DFT results

1. TlCNO (space group Ima2): hybrid DFT (HSE06) theoretical direct band gap 3.29 eV
2. KIO3 (space group Pna21): DFT (r2SCAN) D$_{calc}$ 4.00 g/cm3, E$_{coh}$ 3.12 eV/atom [observed: KIO3 (P1): density 3.9 g/cm³ (293 to 298 K)]
3. BaCuInSe3 (space group Cmcm): hybrid DFT (HSE06) theoretical direct band gap 0.81 eV
4. Na$_2$YbCdSb$_2$ (space group Pmc2$_1$): hybrid DFT (HSE06) theoretical direct band gap 0.85 eV
5. Li2ZnGeO4 (space group I-4m2): r2SCAN, averaged at 300 K mean hole effective mass m$_h$* 1.97 m₀
6. Zr$_4$C$_3$Se (space group R-3m): DFT (r2SCAN) heat of formation -1.2 eV/atom
7. BaLaOs2N4 (space group I4/mmm): DFT (r2SCAN) heat of formation -0.6 eV/atom
8. BaCd$_2$I$_2$Br$_4$ (space group I4/mmm): hybrid DFT (HSE06) theoretical direct band gap 1.03 eV
9. Bi$_2$SeS$_2$ (space group R-3m): r2SCAN+rVV10 mean atomic volume 27 A^3/atom
10. Ta3ReTc2 (space group P-3m1): DFT (r2SCAN) heat of formation -0.6 eV/atom
11. sillenite Bi$_{12}$TiO$_{20}$: DFT (r2SCAN) mean atomic volume 16 A^3/atom [observed: volume 16.09 Å³/atom (293 K, diffraction)]
12. NiAs-type scandium monotelluride: anisotropic Eliashberg theory in PBEsol T$_c$ (aniso. Eliashberg) 0.1 K
13. Mn$_3$Cl$_8$ (space group P2): r2SCAN+rVV10 mean atomic volume 22 A^3/atom
14. TlAcSnCl$_6$ (space group P3): r2SCAN+rVV10 net magnetic moment μ 0.0 Bohr magnetons per atom
15. SrHg$_3$ (space group P4/mbm): r2SCAN+rVV10 heat of formation -0.4 eV/atom
16. (NO)(PF$_6$) (nitrosyl hexafluorophosphate) (space group R3): rev-vdW-DF2 heat of formation -2.0 eV/atom
17. Ta$_3$CAs (space group Cmcm): DFT (r2SCAN) ⟨ε$_2$^inter⟩ (λ = 800–2500 nm) 41.6, spectrally averaged (700–1350 nm) volume-normalised absorption of a small nanosphere in water 4.7 μm² per μm³, spectrally averaged (400–700 nm) volume-normalised absorption of a small nanosphere in water 14.0 μm² per μm³
18. LiCdP (space group P6$_3$mc): DFT (r2SCAN) heat of formation -0.5 eV/atom
19. NbS2Cl2 (space group C2/m): hybrid DFT (HSE06) theoretical E$_g$ 2.4 eV [observed: band gap 1.89 eV (single crystal, 298 K, indirect, optical absorption)]
20. LiLuAu$_2$ (space group Fm-3m): DFT (r2SCAN) net magnetic moment μ 0.0 Bohr magnetons per atom
21. LiPrHoAl (space group F-43m): PBEsol, quasi-harmonic to first order direction-averaged linear CTE at 300 K from PBEsol 11.4 ppm/K, mean linear CTE (300–1000 K, PBEsol) 12.2 ppm/K, thermodynamic Gruneisen parameter γ$_{th}$ from PBEsol at T = 300 K 0.99
22. ordered NaIn$_{0.5}$Al$_{0.5}$Te$_2$ (space group I-4): r2SCAN+rVV10 heat of formation -0.8 eV/atom
23. Cs$_2$ZnBrF$_3$ (space group P4mm): hybrid DFT (HSE06) theoretical E$_g$ 4.0 eV
24. CuSi2P3 (space group Cmc21): r2SCAN+rVV10 net magnetic moment μ 0.0 Bohr magnetons per atom